1. ordered Ta<sub>0.5</sub>Nb<sub>0.5</sub>Te<sub>4</sub> [P422]: DFT-PBE computed band gap 0.0 eV
2. CdO [F-43m]: DFT-r2SCAN volume 16 Å³ per atom; vs experiment: CdO (Fm-3m): volume 12.94 Å³/atom (diffraction)
3. Co1 Ni2 Pt1 Si4 [P2<sub>1</sub>/m], +1.6% biaxial strain in the (001) plane: SevenNet-0 (machine-learned potential) energy relative to the unstrained cell 3.646 meV/atom, mean in-plane stress, positive in tension 2.809 GPa
4. Nb2SSe3, sheet: DFT-HSE06 computed band gap 0.0 eV